First-principles data

Q: What does PBEsol give for ordered LiTlS₀.₅Te₁.₅ in C2 (remark: doubtful)?
A: The static permittivity is 15.8.

Task: estimate the evGW0@r2SCAN result for Ag₂PdBr₆ in P3̄1m.
Answer: calculated smallest direct gap 1.062 eV

Task: estimate the HSE06 result for LaCuBi2 in P4/nmm.
Answer: calculated band gap 0.00 eV

Task: estimate the PET-OMat-S (machine-learned potential) result for Sr2NiAuN in P4/mmm.
Answer: bulk modulus 65 GPa

Task: estimate the r2SCAN+D3(BJ) result for tetraarsenic triselenide in R3̄m (pressurized to 6 GPa).
Answer: volume 20.3 Å³/atom

Q: What does r2SCAN+D3(BJ) give for CdCu₂Cl₄ in P4̄2m (remark: doubtful)?
A: The mean electronic relative permittivity is 3.867 and the long-wavelength refractive index (mean over directions) is 1.966.

Q: What does PBEsol give for CaLaSi2 in Amm2?
A: The density of states within about 0.2 eV of the Fermi level is 0.636 states/eV per atom, the mean Fermi velocity is 3.026 10⁵ m/s, the shear modulus (Hill average) is 42.62 GPa, the Young's modulus (Hill average) is 105.2 GPa, the Drude plasma energy (mean over directions) is 2.892 eV and the resistivity times mean free path, ρλ (mean over directions) is 20.28 10⁻¹⁶ Ω m².

Q: What does SevenNet-0 (machine-learned potential) give for GaTiSc₂O in P4/mmm (remark: doubtful: it relaxed to a cell whose proportions differ from the given one's by over 8%)?
A: The lowest optical phonon at the zone centre (negative if imaginary) is 120.8 cm⁻¹.

Task: estimate the PET-MAD-S 1.6 (machine-learned potential) result for L21 AlNi₂Ta (remark: without LO-TO splitting).
Answer: top optical phonon 290 cm-1

Q: What does AM05 give for Au₂HfMg in Fm3̄m (remark: without LO-TO splitting)?
A: The top optical phonon is 247 cm-1.

Q: What does PBEsol give for Ba4Pd4Te3Se in Imm2 (+3% biaxial strain in the (010) plane, other dimensions held) (remark: without LO-TO splitting)?
A: The top optical phonon is 139 cm-1.

Q: What does PBEsol give for HfTiZnIn in P4mm (remark: doubtful)?
A: The Drude plasma energy (along c) is 2.284 eV.

Q: What does PBEsol give for Co₆GdLaB₄ in P6/mmm?
A: The density of states within about 0.4 eV of the Fermi level is 0.608 states/eV per atom, the spin polarisation near the Fermi level is 2.23 %, the shear modulus (Hill average) is 113.2 GPa, the Young's modulus (Hill average) is 289.0 GPa, the elastic constant C11 is 378.9 GPa and the elastic constant C12 is 105.0 GPa.

Q: What does r²SCAN give for Al₄Pt in R3̄m?
A: The density is 6.434 g/cm³, the mean distance to the nearest neighbour is 2.684 Å, the lattice constant a is 2.899 Å, the lattice constant c is 32.23 Å and the mean distance from the Pt site to its 6 nearest neighbours is 2.608 Å.

Q: What does TM give for GaCd₃Au₄Mg₄ in P4̄3m (remark: doubtful)?
A: The density of states within about 0.4 eV of the Fermi level is 0.435 states/eV per atom.

Task: estimate the r²SCAN result for BaTa2O6 in P-31m (+1.5% biaxial strain in the (11-20) plane) (remark: without LO-TO splitting).
Answer: top optical phonon 769 cm-1

Q: What does r²SCAN give for TiTaInC in P-6m2?
A: The phonon-limited resistivity at 300 K is 27.1 μΩ cm.

Q: What does PBEsol give for CdLi₂I₄ in I4̄2m?
A: The bulk modulus is 10 GPa.

Task: estimate the rigid-ion Morse (force field) result for MgO in R3m (remark: without LO-TO splitting).
Answer: top optical phonon 689 cm-1
As measured, MgO (rocksalt, Fm-3m) has a highest zone-centre phonon of 401 cm⁻¹ (powder, IR absorption).

Task: estimate the PBEsol result for ZrBaN₂ in R3̄m.
Answer: transverse speed of sound in a polycrystal 3.705 km/s and elastic Debye temperature 489.9 K

Q: What does MACE-MPA-0+D3(BJ) (machine-learned potential) give for fluorite-type strontium chloride (-2.4% axial strain along [110] at fixed cross-section)?
A: The lowest optical phonon at the zone centre (negative if imaginary) is 137.8 cm⁻¹.

Task: estimate the LDA result for Au3TaSSe3 in R3m (remark: doubtful).
Answer: static permittivity 9.4

Task: estimate the rSCAN result for ordered YRh₂Al₁.₅Ga₀.₅ in Amm2.
Answer: density of states within about 0.4 eV of the Fermi level 0.462 states/eV per atom

Q: What does HISS give for ordered GaSn₀.₂₅Ge₀.₇₅Se in Cm (remark: doubtful: the gap is so narrow that the bands may be inverted)?
A: The hole mass (harmonic mean over directions) is 0.164 m_e.

Q: What does rVV10 give for NiMoO3 in R-3?
A: The density of states within about 0.2 eV of the Fermi level is 0.355 states/eV per atom, the spin polarisation near the Fermi level is 45.28 % and the largest spin moment on one atom is 1.179 μB.

Task: estimate the PET-OMat-S (machine-learned potential) result for Al₂CuTi in P4mm.
Answer: bulk modulus 111 GPa

Task: estimate the r2SCAN+rVV10 result for Pb₂As₂STe₄ in R3m (remark: without LO-TO splitting).
Answer: top optical phonon 229 cm-1

Task: estimate the r²SCAN result for ordered Cs₀.₅Rb₀.₅H₂N in Pm.
Answer: lowest optical phonon at the zone centre (negative if imaginary) 37.20 cm⁻¹, mean electronic relative permittivity 2.669 and long-wavelength refractive index (mean over directions) 1.634

Q: What does PBEsol+D3 give for AsSCl in P2₁/m?
A: The energy of formation is -0.55 eV/atom.

Task: estimate the B3PW91 result for ordered Sn₀.₁₂₅Si₀.₈₇₅ in Cm.
Answer: calculated smallest direct gap 1.578 eV

Q: What does PET-MAD-S 1.6 (machine-learned potential) give for Al₃GaN₃P in Cm (-3% (010) biaxial strain)?
A: The lowest optical phonon at the zone centre (negative if imaginary) is 159.4 cm⁻¹.

Task: estimate the rVV10 result for ordered Zr₀.₅Ti₀.₅Te₂ in C2/m (uniaxial [100] strain of +1.2%).
Answer: volume 29.9 Å³/atom